Computed values

Experimentally, unstrained TiAu (Pm-3m) has a volume of 17.23 Å³/atom (diffraction). Calculations on B19 TiAu (+1.5% biaxial strain in the (001) plane) with AM05 yield an atomic volume of 16.5 Å3/atom.
In the lab, unstrained ZrCo2 (Fd-3m) shows a volume of 13.89 Å³/atom (diffraction). Calculations on C15 ZrCo2 (space group Fd-3m, No. 227) (+0.8% uniaxial strain along [001]) with TM yield an atomic volume of 13.3 Å3/atom.
With MACE-MPA-0 (machine-learned potential), we obtain for HfNb3Ta4Ge4 (space group Amm2, No. 38) an atomic volume of 17.7 Å3/atom.
Calculations on Hg4Se3Te (space group Cm, No. 8) with BEEF-vdW yield an atomic volume of 33.5 Å3/atom.
Calculations on Cu2GaAlS4 (space group I-42m, No. 121) with MACE-MPA-0 (machine-learned potential) yield an atomic volume of 19.0 Å3/atom.
Calculations on VCuZn6 (space group P4/mmm, No. 123) with r2SCAN+rVV10 yield an atomic volume of 13.2 Å3/atom.
With PET-MAD-S 1.6+D3(BJ) (machine-learned potential), we obtain for ScInTe3 (space group P21/m) an atomic volume of 33.3 Å3/atom.
Calculations on Ca3W2N6 (space group I4/mmm, No. 139) with PET-MAD-S 1.6 (machine-learned potential) yield an atomic volume of 13.4 Å3/atom.